We ran PBEsol+SOC on orthorhombic PdNO₂Br₆ (space group Cmmm) (under an applied pressure of 1.5 GPa) and found that its density of states within about 0.2 eV of the Fermi energy is 0.790 states/eV per atom.

We ran DFT-r2SCAN on tetragonal Ti-Rh-Pd compound Ti₄RhPd (space group P4/mmm) and found that its mass density is 7.124 g/cm³, its nearest-neighbor distance averaged over all atoms is 2.706 Å, its a is 3.064 Å, its cell length c is 9.953 Å and its avg. NN distance at the Pd site (12 neighbors) is 2.841 Å.

When berndtite (SnS₂) (space group P3̄m1) (+1.6% (101̄0) biaxial strain, out-of-plane dimension fixed) is calculated with rVV10, the computed bandgap is 1.0 eV. In the lab, unstrained SnS2 (CdI2 type, P-3m1) shows a band gap of 2.21 eV (indirect, optical absorption).

We ran DFT-HSE06 on trigonal barium hafnium tin oxide (Ba₃Hf₂SnO₉) (space group P3̄m1) (fixed Ba₃Ti₂SnO₉ cell) and found that its computed minimum direct energy gap is 6.461 eV.

When zinc-blende GaP is calculated with DFT (LDA), the volume is 20 Å³/atom. When it is measured, the volume is 20.24 Å³/atom (diffraction).

We ran DFT-HSE06 on tetragonal Fe-Pt-Al compound FePtAl₂ (space group P4/mmm) and found that its lowest zone-center optical phonon frequency (negative if imaginary) is 141.4 cm⁻¹.

When GeSi5N8 (space group F-43m) (+1.6% uniaxial strain along [111], other dimensions held) is calculated with RS-DDH, the computed bandgap is 5.0 eV.

When rhombohedral strontium niobium oxide (SrNbO₂) (space group R3̄m) is calculated with DFT-PBEsol, the density of states within about 0.4 eV of the Fermi energy is 0.445 states/eV per atom, the Hill-averaged shear modulus G_H is 65.89 GPa, the aggregate Young's modulus Y (VRH) is 175.2 GPa, the largest normal-mode wavenumber at the simulation cell's Brillouin-zone center is 457.5 cm⁻¹, the ν_H is 0.330 and the speed of sound (longitudinal, polycrystalline) is 6.116 km s⁻¹.

We ran BLYP on tetragonal Ta-Ru-Ir-Al compound Ta₂Ru₃IrAl₂ (space group P4mm) and found that its density of states within about 0.2 eV of the Fermi energy is 0.525 states/eV per atom.

When monoclinic MgCu₂GeSe₃Te (space group Cm) is calculated with DFT-r2SCAN, the mass density is 5.094 g/cm³, the nearest-neighbor distance averaged over all atoms is 2.453 Å, the a is 8.263 Å, the b-axis length is 8.238 Å, the cell length c is 6.949 Å and the ∠(a, c) of the conventional cell is 125.8 deg.

We ran PET-OMat-S+D3(BJ) (machine-learned potential) on monoclinic La₂Pt₂IBr (space group C2/m) and found that its volume is 31 Å³/atom.

When tetragonal NaBaAgPbSe₄ (space group I4̄) is calculated with DFT-r2SCAN (remark: without LO-TO splitting), the highest Γ-point phonon frequency is 201 cm⁻¹.